First-principles data

tetragonal Pt2NiGa [No. 123] was studied in MACE-MPA-0 (machine-learned potential) (remark: without LO-TO splitting), where its highest phonon wavenumber at q = 0 (without LO–TO splitting) equals 207 cm⁻¹.
Within PET-OMAD-S+D3(BJ) (machine-learned potential), rhombohedral Ba4MgS5 [No. 166] (remark: without LO-TO splitting) is found to have a highest phonon wavenumber at q = 0 (without LO–TO splitting) of 298 cm⁻¹.
Within HSE06+D3(BJ), monoclinic In2Ga2SSe3 [No. 6] (remark: without LO-TO splitting) is found to have a highest phonon wavenumber at q = 0 (without LO–TO splitting) of 314 cm⁻¹.
rhombohedral RbIF6 [No. 148] was studied in SevenNet-0 (machine-learned potential) (remark: without LO-TO splitting), where its highest phonon wavenumber at q = 0 (without LO–TO splitting) equals 550 cm⁻¹.
cubic MgZr3O [No. 221] was studied in WC (remark: without LO-TO splitting), where its highest phonon wavenumber at q = 0 (without LO–TO splitting) equals 482 cm⁻¹.
Within SOGGA, trigonal CsLiPtF6 [No. 149] (remark: without LO-TO splitting) is found to have a highest phonon wavenumber at q = 0 (without LO–TO splitting) of 586 cm⁻¹.
monoclinic BeIn2SnAs2P2 [No. 5] (at 1 GPa) was studied in PET-OMat-S (machine-learned potential) (remark: without LO-TO splitting), where its highest phonon wavenumber at q = 0 (without LO–TO splitting) equals 534 cm⁻¹.
Within optB88-vdW, rhombohedral zirconium(IV) telluride (ZrTe2) [No. 166] (remark: without LO-TO splitting) is found to have a highest phonon wavenumber at q = 0 (without LO–TO splitting) of 203 cm⁻¹.
3R-tungsten(IV) selenide [No. 160] was studied in r2SCAN+rVV10 (remark: without LO-TO splitting), where its highest phonon wavenumber at q = 0 (without LO–TO splitting) equals 308 cm⁻¹. Experimentally, WSe2 (P63/mmc) has a highest zone-centre phonon of 310 cm⁻¹ (resonant Raman scattering).
tetragonal Ba3HgN2O [No. 123] was studied in GGA-PBEsol (remark: without LO-TO splitting), where its highest phonon wavenumber at q = 0 (without LO–TO splitting) equals 576 cm⁻¹.
Within GGA-PBEsol, tetragonal LaFeSb2 [No. 129] (remark: not the ground state; doubtful; without LO-TO splitting) is found to have a highest phonon wavenumber at q = 0 (without LO–TO splitting) of 251 cm⁻¹.
Within GGA-PBEsol, orthorhombic Ta3W6NbMo2 [No. 71] (remark: without LO-TO splitting) is found to have a highest phonon wavenumber at q = 0 (without LO–TO splitting) of 260 cm⁻¹.
Ru2NiAl3 [P-3m1] (+1.5% biaxial strain in the (0001) plane) was studied in HSE (remark: without LO-TO splitting), where its highest phonon wavenumber at q = 0 (without LO–TO splitting) equals 368 cm⁻¹.
monoclinic ordered MoSe0.5Te1.5 [No. 6] (-3% uniaxial strain along [100]) was studied in rVV10 (remark: without LO-TO splitting), where its highest phonon wavenumber at q = 0 (without LO–TO splitting) equals 293 cm⁻¹.
Within PET-MAD-S 1.6 (machine-learned potential), tetragonal FrRb2TaO4 [No. 121] (remark: without LO-TO splitting) is found to have a highest phonon wavenumber at q = 0 (without LO–TO splitting) of 834 cm⁻¹.
Within HSE, tetragonal Nb2Co [No. 140] (remark: without LO-TO splitting) is found to have a highest phonon wavenumber at q = 0 (without LO–TO splitting) of 315 cm⁻¹.